Simulation summary

- rhombohedral V2O3 (R-3m), at 2 GPa: PBE volume per atom 17.5 A^3/atom [lab value: V2O3 (R-3c) at ambient pressure: volume 9.88 Å³/atom (diffraction)]
- trigonal CaGeCO (P3m1): rSCAN volume per atom 17.1 A^3/atom
- monoclinic Mo5ZrN6 (C2/m): PBE volume per atom 10.5 A^3/atom
- zincblende InN, at 3 GPa: PBEsol volume per atom 15.2 A^3/atom [lab value: InN (P63mc) at ambient pressure: volume 15.39 Å³/atom (diffraction)]
- tetragonal WGe2 (I4/mmm), -0.75% uniaxial strain along [001]: PBEsol volume per atom 14.9 A^3/atom
- Ta2NbSi6 (C222), at 2.5 GPa: SevenNet-l3i5 (machine-learned potential) volume per atom 14.5 A^3/atom
- monoclinic NbLiO3 (P21/c): PBEsol volume per atom 12.0 A^3/atom [lab value: NbLiO3 (R3c): volume 10.62 Å³/atom (293 K, diffraction)]
- cubic CuCdPdEu (F-43m): SevenNet-0 (machine-learned potential) volume per atom 20.6 A^3/atom